[GGA-PBE] MnGe3S2Se2 (Imm2, no. 44), (001) biaxial strain, ε = -1.5%: cell parameter a = 5.408 angstrom, cell parameter along the b axis = 5.442 angstrom, lattice parameter c = 11.02 angstrom, theoretical density = 5.069 g/cm3, ⟨dNN⟩ = 2.613 angstrom, minimum distance from Mn to its nearest neighbors = 2.505 angstrom
[GFN1-xTB (tight binding)] Si2CGe (R3m), -1% biaxial strain in the (0001) plane: N(E) within ~0.2 eV of EF = 0.142 states/eV per atom
[GGA-PBEsol] Tl3Al3P3SbAs2 (P31m, no. 157), pressure: 4 GPa: volume = 24.3 Å3/atom
[rev-vdW-DF2] MoReTe4 (C2/m, no. 12): volume = 25.4 Å3/atom
[GGA-PBEsol] ordered GaP0.5As0.5 (P3m1, no. 156): c33 = 159.4 GPa, c44 = 42.51 GPa, ν (Hill average) = 0.242, HV (empirical estimate) = 7.254 GPa, longitudinal sound velocity vl (polycrystalline) = 5.435 km/s, aggregate shear-wave velocity VS = 3.173 km/s
[r²SCAN] Cd3Hg3Be5ZnS12 (P31m, no. 157), (0001) biaxial strain, ε = -1.5%: cell parameter a = 6.458 angstrom, lattice parameter c = 13.09 angstrom, theoretical density = 5.039 g/cm3, ⟨dNN⟩ = 2.263 angstrom, minimum distance from Hg to its nearest neighbors = 2.471 angstrom, distance from mercury to the furthest atom in its first coordination sphere = 2.543 angstrom
[HSE06@PBE] SnSiO4 (C2), -1% uniaxial strain along [100]: calculated min. direct gap = 4.668 eV
[PET-OMat-S (machine-learned potential)] Ta2WC3 (P-3m1, no. 164): E_f = -0.33 eV/atom
[GGA-PBEsol] CdZnSi2O6 (R3): E_f = -2.17 eV/atom
[GGA-PBEsol] B1 strontium sulfide: cell parameter a = 5.976 angstrom, theoretical density = 3.724 g/cm3, ⟨dNN⟩ = 2.988 angstrom; vs measured: a = 6.02 Å, density = 3.643 g/cm³
[r²SCAN] Zn4SiGe3N8 (P1): hole conductivity effective mass (directional harmonic mean) = 1.238 mₑ
[GGA-PBE] InAlO3 (R32, no. 155), R32 chemical order, 12% hetero-pairs: theoretical density = 5.752 g/cm3, ⟨dNN⟩ = 1.981 angstrom, cell parameter a = 5.170 angstrom, lattice parameter c = 28.41 angstrom